Calculated properties

| compound | space group | system | lab value | theory | remark | result |
|---|---|---|---|---|---|---|
| dipotassium tellurate (K$_{2}$TeO$_{4}$) | I4/mmm | - | - | PBEsol | - | calculated smallest direct gap 2.020 eV |
| Cu$_{2}$AlGaSe$_{4}$ | I-4 | - | - | LDA | without LO-TO splitting | maximum zone-center phonon frequency (no LO-TO splitting) 350 cm^-1 |
| CuPdAs | P4/nmm | - | - | PBEsol+DMFT | - | highest long-lived on-site d-electron moment in the paramagnetic (PM) phase 0.020 μ_B; largest equal-time local magnetic moment of any d shell 0.750 μ_B; effective mass enhancement 1.022 |
| Al$_{2}$Ge$_{4}$O$_{11}$ | P-1 | - | - | HSE06+D3(BJ) | - | enthalpy of formation -2.11 eV/atom |
| Ba$_{2}$Au | P-3m1 | - | - | r2SCAN | - | mean density of states in a window of roughly ±0.2 eV centred on E$_{F}$ 0.827 states/eV per atom; ⟨v$_{F}$⟩ 4.299 10⁵ m/s |
| AgHgSbO$_{4}$ | I-4 | - | - | r2SCAN | without LO-TO splitting | maximum zone-center phonon frequency (no LO-TO splitting) 688 cm^-1 |
| PoTe$_{3}$Cl$_{4}$ | Cm | - | - | rVV10 | - | mean atomic volume 30.3 Å3/atom |
| Na$_{2}$Pd$_{3}$Se$_{4}$ | Fmmm | - | - | PBEsol | - | enthalpy of formation -0.57 eV/atom |
| Ga$_{3}$AlSb$_{4}$ | Amm2 | +1.2% uniaxial deformation along [001] | - | SOGGA | - | lowest zone-center optical phonon frequency (negative if imaginary) 39.05 cm^-1 |
| GaAl$_{3}$N$_{3}$P | Amm2 | P = 3 GPa | - | HSE06 | - | mean atomic volume 12.5 Å3/atom |
| K$_{2}$MgZnAu$_{2}$Se$_{4}$ | C222 | - | - | r2SCAN+D3(BJ) | - | direction-averaged optical dielectric constant 5.292; long-wavelength index of refraction (isotropic average) 2.300 |
| RhCo$_{4}$ | I4/m | - | - | HSE03 | - | magnetic moment 1.77 μB/atom |
| Cd$_{2}$HgSSe$_{2}$ | P3m1 | - | - | SevenNet-0 (machine-learned potential) | - | mean atomic volume 29.0 Å3/atom |
| ZnSc4C2S | P-6m2 | - | - | PET-OMat-S (machine-learned potential) | - | lowest zone-center optical phonon frequency (negative if imaginary) 85.79 cm^-1 |
| Ca$_{2}$MgNSb | P4/mmm | - | - | r2SCAN | - | length of lattice vector a 4.897 Å; c-axis lattice parameter 4.311 Å; crystallographic density D$_{x}$ 3.860 g/cc; average nearest-neighbor distance 2.494 Å |
| Si$_{3}$Se$_{4}$ | Pbam | +1.6% uniaxial deformation along [010] | - | r2SCAN | without LO-TO splitting | maximum zone-center phonon frequency (no LO-TO splitting) 385 cm^-1 |
| silver indium telluride (AgInTe$_{2}$) | P3m1 | - | AgInTe2 (I-42d): volume 33.02 Å³/atom (diffraction) | r2SCAN | - | mean atomic volume 34.4 Å3/atom |
| LuRhH$_{6}$ | R-3m | - | - | TASK | - | hole conductivity effective mass (directional harmonic mean) 0.257 m_0 |
| MgSc$_{2}$Rh | P4mm | P = 6 GPa | - | optB86b-vdW | doubtful | mean atomic volume 18.4 Å3/atom |
| Mo2S2SeTe | Cm | +2% biaxial strain in the (100) plane, other dimensions held | - | r2SCAN+rVV10 | - | calculated band gap 0.55 eV |
| Mg$_{2}$Cu$_{3}$P | R-3m | - | - | r2SCAN-L | - | enthalpy of formation -0.17 eV/atom |
| L10 MnPd | - | under biaxial strain of +1% in the (001) plane | unstrained MnPd (P4/mmm): volume 14.84 Å³/atom (diffraction) | HSE06 | - | mean atomic volume 15.6 Å3/atom |
| CaFe$_{3}$ZnAl | P2/m | - | - | PBEsol+SOC | - | calculated band gap 0.00 eV |
| TaW3Se7Te | P3m1 | - | - | rVV10 | - | bulk modulus B$_{0}$ 50 GPa |